DFT results

Calculations on an ordered Hg0.5Zn0.5Se(1 1 0) slab (I-42d, #122) (6.3 Å thick) with r2SCAN meta-GGA yield a surface energy of 0.32 J/m2. Calculations on GaMg3Y4 (P4/mmm, #123) with DFT (PBEsol) yield a density of states within about 0.4 eV of the Fermi level of 0.907 states/eV per atom. With r2SCAN meta-GGA, we obtain for RbAgBr3 (I4/m) a volume of 31.4 Å³/atom. With HSE06 hybrid DFT, we obtain for HfLiPbRh (F-43m, #216) an onset of strong absorption (10 per μm) of 2.141 eV, a reflectance at 589 nm of 47.39 %, a refractive index at 589 nm of 5.398, an extinction coefficient at 589 nm of 0.331, a refractive index at 193 nm of 2.078 and an extinction coefficient at 193 nm of 2.691. With DFT-LDA, we obtain for an Ir2SnSr2(1 0 0) slab (C2/c, #15) (9.9 Å thick) a work function of 3.26 eV. With r2SCAN meta-GGA, we obtain for an AgInSn3(0 0 1) slab (C2/m, #12) (5.8 Å thick) a work function of 4.28 eV. Calculations on LuO4V (P2/c, #13) with DFT (PBEsol) yield a volume of 10.8 Å³/atom. In experiments on LuO4V (I41/amd), the volume is 12.80 Å³/atom (298 K, diffraction). Calculations on the (110) surface of RuIrO4 (I41md) (8.9 Å film) with r2SCAN meta-GGA yield a work function of 5.93 eV. Calculations on a 2D sheet of I6Mg2V (C2/m, #12) (layer count 2) with PBEsol+DMFT yield a largest lasting moment of a d shell in the paramagnet of 3.022 μB and a largest instantaneous moment of a d shell of 3.109 μB. Calculations on a Ga3InPSb3(0 1 0) slab (P1, #1) (4.3 Å thick) with r2SCAN meta-GGA yield an electron affinity of 3.74 eV. Calculations on a MoNbP3Ta(0 1 0) slab (Cm, #8) (8.2 Å thick) with r2SCAN meta-GGA yield a density of states within about 0.2 eV of the Fermi level of 0.691 states/eV per atom. With DFT (PBEsol), we obtain for a neutral As-on-In antisite defect (site 1 of 2) in AsGa2InN2 (P3m1, #156) (48 atoms/cell) (remark: doubtful) a net spin moment of the cell of 0.247 μB and a largest spin moment on one atom of 0.011 μB. Calculations on a Zn substitutional on Al in Al2S4Sr (Cccm, #66) (sublattice concentration 1/12) with r2SCAN meta-GGA (remark: doubtful) yield a net spin moment of the cell of 0.500 μB and a largest spin moment on one atom of 0.103 μB. With MS0, we obtain for a neutral Sb-on-In antisite defect (site 2 of 3) in AlIn5Sb6 (P-4m2, #115) (pure-element reservoirs, 24-atom supercell) (remark: doubtful: it includes the strain energy of another functional's geometry) a defect formation energy of 1.57 eV. With r2SCAN meta-GGA, we obtain for a Zr substitutional on Ta in Al3Mn4Ta (P4/mmm, #123) (sublattice concentration 1/4) a lattice constant a of 3.080 Å, a lattice constant c of 11.55 Å, a mean distance from the doped site to its 14 nearest neighbours of 2.814 Å and a change in volume per atom of 1.500 %. With HSE06 hybrid DFT, we obtain for a (110) thin film of CaPd5Sc4 (thickness ≈ 9 Å, indices referred to the ordered cell, La substituted for the outermost Ca) a density of states within about 0.2 eV of the Fermi level of 0.463 states/eV per atom.